Computed values

zinc-blende NbN was studied in GGA-PBE (remark: doubtful: it includes the strain energy of another functional's geometry), where its E − E_rocksalt equals 250.4 meV atom⁻¹. Pb3ZrTi2O9 (Pmm2, No. 25) (+2% biaxial strain in the (010) plane) was studied in r²SCAN, where its calculated bandgap energy equals 2.5 eV. TaAlN2 (P-3m1, No. 164) was studied in MACE-MPA-0 (machine-learned potential), where its frequency of the lowest Γ-point optical mode (negative values denote imaginary frequencies) equals 133.8 cm^-1. GeSc4Te7 (P-3m1) was studied in LDA (remark: without LO-TO splitting), where its maximum zone-center phonon frequency (no LO-TO splitting) equals 256 cm^-1. TiTa2NbC4 (P2/m, No. 10) was studied in GGA-PBEsol, where its V/N equals 11 A^3/atom. LiAgF2 (Pmn21, No. 31) was studied in PET-MAD-S 1.6+D3(BJ) (machine-learned potential), where its E_f equals -2.1 eV per atom. Within RPBE+SOC, InGaAlP3 (P3m1, No. 156) is found to have a calculated direct band gap of 1.079 eV. Within rev-vdW-DF2, WMoTe4 (P-6m2, No. 187) (at 1.5 GPa) (remark: without LO-TO splitting) is found to have a maximum zone-center phonon frequency (no LO-TO splitting) of 286 cm^-1. Within GGA-PBE, KVSb4 (Pnma, No. 62) is found to have a calculated Eg sampled on the k-grid (possibly larger than the full-zone gap, set to 0 when less than 0.1 eV) of 0.00 eV. Within GGA-PBEsol, AlN (F-43m, No. 216) is found to have an ε(0) of 8. Experiment gives AlN (F-43m) a static permittivity of 8.07 (film, from the ellipsometric dielectric function). CaAl2ZrO6 (R32, No. 155) was studied in GGA-PBE, where its hole conductivity effective mass (directional harmonic mean) equals 0.991 mₑ. Within RPBE, zinc-blende InP (F-43m, No. 216) (-1% uniaxial strain along [111]) is found to have a calculated direct band gap of 0.434 eV. As measured, unstrained InP (cubic (-43m), F-43m) has a band gap of 1.35 eV.